| formula | symmetry | system | functional | remark | result | experiment |
|---|---|---|---|---|---|---|
| SrBa2Si6N2O12 | P3, trigonal | - | HSE06@PBE | - | calculated band gap 6.34 eV | - |
| GeSi2N4 | Cc | -2% biaxial strain in the (001) plane | PBE | - | volume per atom 10.1 Å³ per atom | - |
| SnSiO4 | Cmmm, orthorhombic | -1.6% axial strain in the [100] direction | PBEsol | - | volume per atom 9.9 Å³ per atom | - |
| chalcopyrite copper gallium sulfide | - | +2.4% (100) biaxial strain | PBEsol | - | volume per atom 18.9 Å³ per atom | unstrained CuGaS2 (I-42d): volume 18.72 Å³/atom (diffraction) |
| MnFe2Ni9 | P-3m1 | - | PET-OMat-S (machine-learned potential) | - | ΔH_f -0.10 eV/atom | - |
| Pb3Ru4Si | R3, rhombohedral | - | PET-MAD-S 1.6 (machine-learned potential) | - | lowest zone-center optical phonon frequency (negative if imaginary) 64.63 cm-1 | - |
| GaScN2 | P3m1, trigonal | - | BLYP | doubtful: it includes the strain energy of another functional's geometry | ΔH_f -1.22 eV/atom | - |
| ZnMgO2 | P3m1, trigonal | +1.5% biaxial strain parallel to (0001), zero out-of-plane strain | HSE06@PBE | - | calculated minimum direct band gap 3.365 eV | ZnMgO2 (alloy, P63mc): band gap 4.5 eV (film) |
| ZnCdSSe | P3m1, trigonal | - | revPBE | - | calculated band gap 1.22 eV | Cd0.5Zn0.5S0.5Se0.5 (wurtzite, P63mc): band gap 2.45 eV (film, 300 K, optical transmission) |
| TiNbHf2O8 | P-42m, tetragonal | -0.75% (001) biaxial strain | PBEsol | - | a-axis lattice constant 4.995 Å; strain along the (001) plane normal 0.400 % | - |
| Ni6FeMn | P4/mmm, tetragonal | -1% (001) biaxial strain | PBE | - | volume per atom 11.2 Å³ per atom | - |
| lithium niobate (LiNbO3) | C2/m, monoclinic | - | vdW-DF-cx | - | calculated minimum direct band gap 3.415 eV | LiNbO3 (R3c): smallest direct gap 4.3 eV (single crystal, 298 K, direct transition) |
| GeSiN2O | P2_1, monoclinic | +2% axial strain in the [010] direction | PBEsol | doubtful | longest center-to-vertex distance in the O coordination polyhedron 1.779 Å | - |
| VW2MoS8 | P3m1 | at 2 GPa | rSCAN | - | net spin moment 0.08 Bohr magnetons per atom | - |
| scandium aluminate (ScAlO3) | R3c, rhombohedral | at p = 4 GPa | PBEsol | without LO-TO splitting | ω_max(Γ) 724 cm-1 | - |
| CuTa | P4/nmm, tetragonal | - | PET-MAD-S 1.6 (machine-learned potential) | - | ΔH_f 0.08 eV/atom | - |